DFT results

| Formula | Space group | System | Method | Result | experiment |
|---|---|---|---|---|---|
| CoNiSi$_4$ | P4/mmm | (001) plane strained biaxially by -2% | PET-MAD-S 1.6 (machine-learned potential) | minimum optical phonon frequency ω$_{min}$ at the Γ point (imaginary modes negative) 211.6 cm-1 | - |
| BiCl$_3$ | - | sheet, -1.6% in-plane uniaxial strain perpendicular to the shortest lattice vector | PBE | electron affinity χ 4.4 eV | - |
| NiRu$_2$ | I4/mmm | - | PBEsol | (ρλ)_ab 4.106 10⁻¹⁶ Ω m²; product of resistivity and electron mean free path along the c direction 7.343 10⁻¹⁶ Ω m² | - |
| clausthalite (PbSe) | - | - | r2SCAN+rVV10 | theoretical E$_g$ (direct) 0.581 eV | smallest direct gap = 0.29 eV (rocksalt, 300 K) |
| GaBP$_2$ | P$\bar{4}$m2 | - | r2SCAN+D3(BJ) | minimum optical phonon frequency ω$_{min}$ at the Γ point (imaginary modes negative) 175.4 cm-1 | - |
| Gd$_6$Pd$_7$Au | R$\bar{3}$ | - | PBE+U | magnetization M 3.1 μB/atom | - |
| AgCuAl$_2$ | P4mm | ε = +3% along [100], all other strain components zero | EAM (force field) | E(ε) − E(0) 6.388 meV atom⁻¹; axial stress under uniaxial loading (tensile positive) 4.017 GPa | - |
| Ga$_2$ScAlO$_6$ | P1 | (100) plane strained biaxially by +1.5% | PET-OMAD-S+D3(BJ) (machine-learned potential) | E(ε) − E(0) 3.217 meV atom⁻¹; mean in-plane normal stress in the tension-positive convention 3.143 GPa | - |
| MgCo$_2$O$_4$ | Pmmn | - | r2SCAN | mean atomic volume 9 Å³ per atom | - |
| CsMoMn$_3$O$_9$ | P$\bar{6}$c2 | - | r2SCAN | maximum local spin moment 3.180 μB | - |
| WS$_2$ | P6$_3$/mmc | (0001) plane strained biaxially by +3% | GFN1-xTB (tight binding) | mean atomic volume 18 Å³ per atom | unstrained WS2 (P63/mmc): volume = 17.68 Å³/atom (diffraction) |
| cubic perovskite KCaF$_3$ | - | - | PET-OMat-S (machine-learned potential) | modulus of rigidity (Hill average) 25.18 GPa; isotropic Young's modulus in the Voigt–Reuss–Hill (VRH) scheme 64.33 GPa; elastic stiffness coefficient c$_{11}$ 105.4 GPa; elastic stiffness coefficient c$_{12}$ 19.53 GPa; elastic stiffness coefficient c$_{44}$ 17.35 GPa; Poisson's ratio (Voigt–Reuss–Hill average) 0.277 | - |